Computed values

Task: estimate the SevenNet-l3i5 (machine-learned potential) result for Ti3Pd3Ge2Si [Imm2].
Answer: lowest optical phonon at the zone centre (negative if imaginary) 77.86 cm⁻¹

Q: What does TM give for Ti4CoNiAl5 [Pm] (-3% biaxial strain in the (010) plane, other dimensions held)?
A: The computed band gap is 0.00 eV.

Task: estimate the vdW-DF-C09 result for MgC2 [P42/mnm] (+1.5% biaxial strain in the (110) plane, other dimensions held).
Answer: computed band gap 2.61 eV

Task: estimate the MACE-MPA-0 (machine-learned potential) result for Co₃Ge₃PdSi [Cm, no. 8].
Answer: bulk modulus 135 GPa

Task: estimate the rVV10 result for C13H12N2O2 [P-1] (at 2 GPa).
Answer: longest distance from H to its first shell of neighbours 1.097 Å and change in volume -10.56 %

Task: estimate the DFT (PBEsol) result for high-temperature hexagonal barium aluminate.
Answer: volume 14.9 Å³/atom
In experiments on it, the volume is 14.82 Å³/atom (diffraction).

Q: What does rev-vdW-DF2 give for Al₃B₃N₅P [Cm, no. 8] (remark: doubtful)?
A: The hole mass (harmonic mean over directions) is 0.555 m_e.

Task: estimate the SevenNet-l3i5 (machine-learned potential) result for AsCaGaO [P6₃mc, no. 186] (+0.75% [0001]/[11̄00] shear strain).
Answer: energy relative to the unstrained cell 0.076 meV/atom and shear stress 0.170 GPa

Task: estimate the r²SCAN+rVV10 result for Mn₃MoNb₂ [R3̄m, no. 166] (remark: doubtful).
Answer: magnetic moment 0.84 μB/atom

Q: What does SCAN give for CuGaF4 [P-43m] (at 4 GPa)?
A: The density of states within about 0.2 eV of the Fermi level is 1.216 states/eV per atom.

Q: What does HSE06 hybrid DFT give for LuAsO3 [R3m]?
A: The elastic constant C33 is 77.97 GPa, the elastic constant C44 is 21.66 GPa, the Poisson's ratio (Hill average) is 0.355, the longitudinal speed of sound in a polycrystal is 4.426 km/s, the transverse speed of sound in a polycrystal is 2.096 km/s and the elastic Debye temperature is 274.8 K.

Task: estimate the PBE0 result for C₂₆H₃₄N₄ [P1̄, no. 2] (3 GPa).
Answer: computed band gap 2.83 eV

Q: What does HSE06 hybrid DFT give for HgMnTe₂ [R3̄m, no. 166] (noncollinear tetrahedral spin configuration)?
A: The magnetic moment is 0.00 μB/atom.

Q: What does HSE06 hybrid DFT give for CoMo₂Rh [P4/mmm, no. 123] (remark: doubtful: it includes the strain energy of another functional's geometry)?
A: The formation energy is 0.13 eV/atom.

Q: What does WC give for As₂BaHfO₈ [C2/m, no. 12]?
A: The computed band gap is 4.22 eV.

Task: estimate the MACE-MPA-0 (machine-learned potential) result for Mn₄PdPt [Amm2, no. 38].
Answer: volume 13.6 Å³/atom